DFT results

* SnSSe (P2₁/m), ultrathin sheet, 2L: DFT (r2SCAN) conduction band minimum below the vacuum level 5.27 eV
* Ru2N (R-3m), (11-20) surface, 6.9 Å film: DFT (r2SCAN) average DOS within approximately ±0.2 eV of the Fermi level 1.004 states/eV per atom
* In₂CS (R3m), mercury dopant on an indium site (Hg_{In}) (3-fold site), x_Hg = 12.5%: DFT-PBEsol computed E_LUMO − E_HOMO 0.000 eV
* LiMnAsO4 (I-4), (100) surface, 10.0 Å film: DFT-PBE surface energy per unit area 0.51 J m-2
* LuNi₂B₂C (I4/mmm): DFT (r2SCAN) (remark: doubtful: the average over energy may be far from the value at the Fermi level itself, and can even change the other way) average DOS within approximately ±0.4 eV of the Fermi level 0.392 states/eV per atom
* NiAgIn (P3m1), (112̄0) slab, d_slab = 4.4 Å: DFT (LDA) (remark: doubtful: it includes the strain energy of another functional's geometry) surface energy per unit area 1.36 J m-2
* rock salt EuO, neutral oxygen vacancy (V_{O}), supercell of 32 atoms: DFT-PBEsol total spin moment per cell 112.4 μB, largest single-site spin moment (m_max) 6.543 μB
* NiO (Fm-3m), (001) surface, 8.4 Å film: DFT-PBE (remark: not the ground state) average distance from each atom to its closest neighbor 2.082 Å, vertical distance between the film's topmost and bottommost nuclei 6.347 Å, minimum distance between any two atoms 2.074 Å
* gamma′-TaCo₃, neutral tantalum vacancy (V_{Ta}), supercell of 32 atoms: DFT-PBEsol average DOS within approximately ±0.4 eV of the Fermi level 1.083 states/eV per atom, spin polarization near the Fermi level -45.34 %, total spin moment per cell 17.48 μB, largest single-site spin moment (m_max) 1.040 μB
* HgZnS₂ (P3m1), (112̄0) slab, d_slab = 3.9 Å: DFT-PBEsol ionization potential 6.10 eV
* beta-Ga₂O₃, (100) slab, d_slab = 11.9 Å: PBE+D3 (remark: doubtful: it includes the strain energy of another functional's geometry) surface energy per unit area 0.79 J m-2
* MnP-type PtSi: DFT-PBEsol a-axis length 5.579 Å, lattice parameter b 3.603 Å, cell length c 5.908 Å, D_calc 12.48 g cm⁻³, average distance from each atom to its closest neighbor 2.420 Å, minimum distance between any two atoms 2.420 Å [observed: a = 5.61, b = 3.6, c = 5.95 Å (powder, X-ray diffraction, on the paper's own axes), density = 12.47 g/cm³ (orthorhombic)]